DFT results

| formula | space group | system | observed | method | computed band gap E_g [eV] |
|---|---|---|---|---|---|
| ordered W₀.₇₅Mo₀.₂₅S₀.₅Se₁.₅ | P3m1, trigonal | -0.8% biaxial strain in the (0001) plane | - | GLLB-SC | 0.86 |
| CdZn2Te3 | P3m1 | - | - | DFT (PBEsol) | 0.82 |
| PbSi₄C₃Ge₂ | R3m, rhombohedral | at 8 GPa | - | r2SCAN meta-GGA | 0.00 |
| ordered W₀.₅Mo₀.₅S₂ | P-6m2, hexagonal | - | W0.5Mo0.5S2 (alloy, P63/mmc): band gap = 1.4 eV (photoluminescence at ambient conditions) | HSE06@PBE | 1.40 |
| WSSe | - | two-dimensional (2D) nanosheet | - | HSE06@PBE | 2.35 |
| CoNi₂Pd | P2/m, monoclinic | - | - | DFT-LDA | 0.00 |
| hexagonal CdTe | - | +2% biaxial strain in the (0001) plane | CdTe (P63mc): band gap = 1.47 eV (film, UV-Vis absorption) | DFT (PBE) | 0.51 |
| Fe₄N | Pm-3m, cubic | - | - | HSE06 hybrid DFT | 0.00 |
| Ta₂O₅ | Pmm2, orthorhombic | +1% uniaxial strain along [001] | unstrained Ta2O5 (phase not stated): band gap = 4.2 eV (300 K) | vdW-DF-C09 | 1.88 |
| Sn₂Pb₃Si₃ | Pm, monoclinic | - | - | DFT (PBEsol) | 0.00 |
| K2TaNbO6 | R3m | - | KTa0.5Nb0.5O3 (alloy): band gap = 3.6 eV | PBE0@PBE | 4.76 |
| GaPN₂O | Cm, monoclinic | +1.5% biaxial strain in the (001) plane | - | HSE06@PBE | 5.02 |